With r²SCAN+rVV10, we obtain for thallium actinium telluride (TlAcTe<sub>2</sub>) (Fm-3m) a magnetic moment of 0.00 μB per atom.
Calculations on NiSbTe (P213) with r²SCAN yield a calculated band gap of 0.00 eV.
Calculations on K<sub>2</sub>BaPo<sub>2</sub> (P-3m1) with r²SCAN+rVV10 yield a calculated least direct gap of 2.11 eV.
Calculations on sodium silver tantalum telluride (NaAg<sub>2</sub>TaTe<sub>4</sub>) (I-42m) with r²SCAN+rVV10 yield a magnetic moment of 0.00 μB per atom.
With r²SCAN, we obtain for a (001) slab of BaMgSn intermetallic (P4/nmm) a work function of 1.74 eV.
Calculations on a (10-1) slab of barium indium nitride (Ba<sub>2</sub>InN) (P2<sub>1</sub>/m) with r²SCAN+rVV10 yield a surface energy of 0.43 J/m².
Experimentally, SiC (P63mc) has an electronic permittivity of 6.56 (4-layer polytype, in the basal plane, long-wavelength limit of Cauchy fit to measured indices) and a static permittivity of 10.2 (4H). With GGA-PBEsol, we obtain for 4H-SiC a change of the gap with temperature near 300 K at a fixed lattice of -0.215 meV/K, an electronic permittivity in PBEsol of 7.2, a static permittivity in PBEsol of 10.6 and a mean energy of the polar phonons in PBEsol of 118 meV.
With r²SCAN, we obtain for Zn<sub>3</sub>Sb<sub>4</sub>O<sub>6</sub>F<sub>6</sub> (I-43m) a magnetic moment of 0.00 μB per atom.
Calculations on Mg<sub>2</sub>Ni<sub>2</sub>Al intermetallic (I4/mmm) with GGA-PBEsol yield a calculated band gap of 0.00 eV.
Calculations on PdAsSe (P2<sub>1</sub>3) with r²SCAN yield a formation energy of -0.38 eV per atom.
With PBEsol, we obtain for Si: silicon with 3 N added, in charge state +1, structure 8815fb an energy from the start of -0.79 eV.
Calculations on CsAuSn<sub>2</sub> intermetallic (Cmcm) (compare: mixture) with BEEF-vdW against the same mixture yield an energy in BEEF-vdW above the mixture of its competing phases of 10 meV per atom.
Experimentally, Y (P63/mmc) has a volume of 33.01 Å³/atom (diffraction). With r²SCAN, we obtain for hcp Y (non-spin-polarized) a volume of 33.5 Å³ per atom.
With r²SCAN, we obtain for the point defect O<sub>i</sub> in A15 Nb<sub>3</sub>Pt (Pm-3n) a binding energy of one added O atom of 2.67 eV, a volume that one added O atom takes up of 9.9 Å³ and a change of the cell's net moment with one O atom added of 0.00 μB.
Calculations on the (010) surface of AlSbO4 (P2/c) with r²SCAN+rVV10 yield a surface energy of 1.83 J/m².
Calculations on AgPb<sub>4</sub>O<sub>4</sub>Cl (P4/n) with HSE yield a calculated band gap of 3.02 eV.
With r²SCAN, we obtain for sodium titanium cadmium carbide (NaTi<sub>2</sub>Cd<sub>2</sub>C) (P-3m1) a magnetic moment of 0.00 μB per atom.
Calculations on Li<sub>3</sub>OCl (R-3m) with evGW0 from r²SCAN yield a least direct gap by evGW0 of 8.38 eV.
Calculations on a (0001) slab of ThAu<sub>2</sub> intermetallic (P6/mmm) with r²SCAN yield a work function of 3.96 eV.
Calculations on scandium cobalt boride (ScCo<sub>4</sub>B<sub>4</sub>) (I4<sub>1</sub>/acd) with r²SCAN yield a largest atomic moment of 0.72 μB, a magnetisation of 0.39 T, a size of the spin polarisation at Fermi level of 73 % and a lead of parallel spins over the best other order of 16 meV per magnetic atom.
With r²SCAN+rVV10, we obtain for Yb<sub>2</sub>Th<sub>3</sub> intermetallic (P-3m1) a density of 10.91 g/cm³, an energy above competing phases of 41 meV/atom, a cohesive energy of 4.68 eV/atom and a states at Fermi level of 1.54 per eV per atom.
Calculations on the (0001) surface of CaI2 (R-3m) with r²SCAN+rVV10 yield a surface energy of 0.08 J/m².
Calculations on KGeIO<sub>6</sub> (P312) with HSE yield a calculated band gap of 4.64 eV.
Calculations on Sr2BiGaO6 (P21/c) with r²SCAN yield a volume of 13.0 Å³ per atom.
Calculations on germanium–silicon with 10% silicon content, grown at 900 °C and doped with gallium to 10^20.45 atoms/cm³ and antimony to 10^20 atoms/cm³ with HSE (25% exact exchange in Si, 33% in Ge) defect energies with mass action yield a log10 of the holes per cm³ of 20.26 and a log10 of the solubility per cm³ of 20.75.
Calculations on calcium vanadium oxide (Ca<sub>2</sub>V<sub>2</sub>O<sub>7</sub>) (C2/m) with r²SCAN yield a magnetic moment of 0.00 μB per atom.
In the lab, PtSe2 (P-3m1) shows a volume of 20.18 Å³/atom (diffraction). Calculations on 1T-PtSe2 (P-3m1) with r²SCAN+rVV10 yield a volume of 21.2 Å³ per atom.
Calculations on BaTlGeH (P3m1) with r²SCAN+rVV10 yield a density of 7.14 g/cm³, an energy above competing phases of 63 meV/atom and a cohesive energy of 3.17 eV/atom.
With r²SCAN, we obtain for a (11-20) slab of actinium palladium germanide (AcPdGe) (P-6m2) a work function of 3.41 eV.
Calculations on Zr2AlSi (Amm2) with r²SCAN yield a density of 5.25 g/cm³, an energy above competing phases of 25 meV/atom, a cohesive energy of 5.69 eV/atom and a states at Fermi level of 0.48 per eV per atom.
With r²SCAN, we obtain for Rb2CaHf11N16 (C2/m) a mean surface energy of the equilibrium shape of 0.63 J/m², a share of the equilibrium shape on its main form of face of 73 %, a flatness of the equilibrium shape of 5.04, an elongation of the equilibrium shape of 1.1, a sphericity of the equilibrium shape of 0.58 and a formation energy of a 5 nm particle of -1.594 eV per atom.
With r²SCAN, we obtain for Rb<sub>3</sub>WO<sub>4</sub>F (P6<sub>3</sub>mc) a density of 4.62 g/cm³, an energy above competing phases of 28 meV/atom and a cohesive energy of 4.94 eV/atom.